Computed values

YAl3N4 (Cmmm) | DFT (PBE) | volume: 10.1 Å³ per atom
ordered Hg0.25Mg0.75S0.5Se0.5 (P3m1, #156) | MACE-MPA-0 (machine-learned potential) | volume: 26.2 Å³ per atom
NbZrHf2O8 (P-4m2, #115), uniaxial [110] strain of +1.5% | MACE-MPA-0 (machine-learned potential) | volume: 11.4 Å³ per atom
LiFeF4 (I41/amd), at 2.5 GPa | DFT (PBE) (remark: not the ground state) | volume: 11.2 Å³ per atom
Rh2NiCu2Al5 (C2/m), +0.8% uniaxial strain along [010] | SevenNet-0 (machine-learned potential) | volume: 14.2 Å³ per atom
hexagonal H2CdO2 | vdW-DF-C09 | volume: 9.5 Å³ per atom [lab value: H2CdO2 (Cm): volume 9.85 Å³/atom (diffraction)]
GeSi2N4 (Pm, #6), (100) plane strained biaxially by -0.8% | GFN1-xTB (tight binding) | volume: 11.7 Å³ per atom
brookite (TiO2), uniaxial [010] strain of +1.5% | rigid-ion Morse (force field) | volume: 10.9 Å³ per atom [lab value: unstrained TiO2 (Pbca): volume 10.72 Å³/atom (diffraction)]
VWHf2O8 (Cmmm, #65) | WC | volume: 11.7 Å³ per atom
NbTaCN (Pmm2, #25) | DFT (PBE) | volume: 11.3 Å³ per atom
ordered Ta0.5Nb0.5As0.5P0.5 (Cm, #8) | SevenNet-l3i5 (machine-learned potential) | volume: 17.0 Å³ per atom
MoW2NbSe8 (Pmm2, #25) | rev-vdW-DF2 | volume: 20.8 Å³ per atom